Calculated properties

Within DFT-HSE06, L12 Pt$_{3}$In in #221 (+0.8% biaxial strain in the (111) plane) is found to have a volume of 16 Å³ per atom. Experimentally, unstrained Pt3In (Pm-3m) has a volume of 15.86 Å³/atom (diffraction). WAgGa$_{2}$ in #123 was studied in PET-OMAD-S (machine-learned potential) (remark: without LO-TO splitting), where its highest zone-center phonon frequency equals 214 cm⁻¹. BaTeSe$_{2}$ in #99 (-2% biaxial strain in the (001) plane) was studied in DFT-r2SCAN, where its calculated band gap equals 0.0 eV. RbAgSe in #194 was studied in GAM, where its volume equals 33 Å³ per atom. La$_{3}$LuO$_{6}$ in #156 (at 20 GPa) was studied in DFT-HSE06, where its calculated smallest direct gap equals 5.392 eV. Within r2SCAN+D3(BJ), AgI in #67 is found to have a calculated smallest direct gap of 2.680 eV. Measurements on AgI (P63mc) find a band gap of 2.8 eV. sphalerite (ZnS) (+2.25% shear strain between [110] and [001]) was studied in DFT-HSE06, where its calculated band gap equals 3.2 eV. In the lab, unstrained ZnS (sphalerite, F-43m) shows a band gap of 3.7 eV (0 K). Within DFT-PBEsol, Hf$_{2}$V$_{2}$C$_{3}$ in #139 is found to have an elastic constant C33 of 384.9 GPa, an elastic constant C44 of 127.8 GPa, a Poisson's ratio (Hill average) of 0.247, a longitudinal speed of sound in a polycrystal of 6.388 km/s, a transverse speed of sound in a polycrystal of 3.701 km/s and an elastic Debye temperature of 536.1 K. Within PBEsol+DMFT, Mg$_{4}$IrMn in #97 is found to have a largest lasting moment of a d shell in the paramagnet of 3.402 μB and a largest instantaneous moment of a d shell of 3.518 μB. Within v2-sregTM, Sr$_{2}$CoZnO$_{2}$Se$_{2}$ in #156 (-1.5% uniaxial strain along [11-20], other dimensions held) (remark: not the ground state) is found to have a net magnetic moment of 0.4 μB per atom. Within SevenNet-l3i5+D3(BJ) (machine-learned potential), LiSb$_{3}$O$_{4}$I$_{2}$ in #38 is found to have a bulk modulus of 51 GPa. Within LAK, La$_{2}$Cr$_{2}$O$_{3}$Se$_{2}$ in #139 (remark: not the ground state) is found to have a density of states within about 0.2 eV of the Fermi level of 0.203 states/eV per atom, a spin polarisation near the Fermi level of 100 % and a largest spin moment on one atom of 3.685 μB. Within DFT (LDA), YAl$_{2}$ in #191 (+2% biaxial strain in the (0001) plane) is found to have a lowest optical phonon at the zone centre (negative if imaginary) of 158.1 cm⁻¹. Within DFT-r2SCAN, Hf$_{2}$Mn$_{3}$Ga in #166 (+0.5% biaxial strain in the (0001) plane) is found to have a volume of 14 Å³ per atom. Within DD-RSH-CAM, MgAl$_{2}$Te$_{4}$ in #166 is found to have a calculated smallest direct gap of 1.538 eV. Within rVV10, C5H3ClN2O2 in P1 is found to have a lowest optical phonon at the zone centre (negative if imaginary) of 62.97 cm⁻¹. NaKTa$_{2}$S$_{4}$ in #164 was studied in DFT-HSE06, where its calculated smallest direct gap equals 1.929 eV. Within MS2, Ni$_{2}$Al$_{3}$In in #224 (remark: doubtful) is found to have a density of states within about 0.4 eV of the Fermi level of 0.394 states/eV per atom. Within DFT-r2SCAN, TiIrNiGe in #119 is found to have a density of states within about 0.2 eV of the Fermi level of 0.873 states/eV per atom and a mean Fermi velocity of 2.210 10⁵ m/s. Within DFT-PBEsol, PtLi$_{2}$Cu$_{4}$ in #139 (remark: without LO-TO splitting) is found to have a highest zone-center phonon frequency of 507 cm⁻¹. SrInAgSe$_{3}$ in #63 was studied in DFT-HSE06, where its formation energy equals -1.0 eV per atom. LiCd$_{2}$GaTe$_{4}$ in #121 (at 6 GPa) was studied in DFT-r2SCAN (remark: doubtful: two programs disagree under PBEsol), where its birefringence (extraordinary less ordinary index) equals 0.042. In$_{2}$P$_{2}$S$_{2}$Te$_{5}$Se in #1 (+0.5% uniaxial strain along [010]) was studied in DFT-PBEsol, where its energy relative to the unstrained cell equals 0.053 meV/atom and its uniaxial stress, positive in tension equals 0.105 GPa. Within DFT (LDA), Sr$_{4}$SbAs in #63 (remark: doubtful: it includes the strain energy of another functional's geometry) is found to have an energy of mixing from Sr2Sb and Sr2As in the I4/mmm structure of 13.01 meV/atom. Ti3Pd5 in P4/mmm (+1.5% biaxial strain in the (001) plane) was studied in MEAM (force field), where its volume equals 15 Å³ per atom. B2Al4AsSb5 in P3m1 (+6.75% shear strain between [0001] and [1-100]) was studied in DFT-HSE06, where its calculated smallest direct gap equals 0.398 eV. AuCu$_{3}$In$_{2}$ in #38 was studied in DFT-PBEsol, where its resistivity at 300 K equals 8 μΩ cm. KLiSe in #62 was studied in DFT-PBEsol, where its transverse speed of sound in a polycrystal equals 2.296 km/s and its elastic Debye temperature equals 265.6 K. Within DFT (LDA), PbCd$_{3}$Se$_{2}$S$_{2}$ in #5 is found to have a calculated band gap of 1.3 eV. Within MACE-MPA-0 (machine-learned potential), LaPtBiO$_{6}$ in #149 is found to have an elastic constant C44 of 40.56 GPa, a Poisson's ratio (Hill average) of 0.357, a longitudinal speed of sound in a polycrystal of 4.574 km/s, a transverse speed of sound in a polycrystal of 2.159 km/s and an elastic Debye temperature of 293.3 K. Within DFT (LDA), BaZnO2 in Cmcm is found to have a volume of 15 Å³ per atom. In the lab, BaZnO2 (P3121) shows a volume of 16.84 Å³/atom (diffraction). Within WC, Zn$_{5}$InGe in #123 (on the lattice of Au5InGe) (remark: doubtful) is found to have a density of states within about 0.2 eV of the Fermi level of 0.255 states/eV per atom.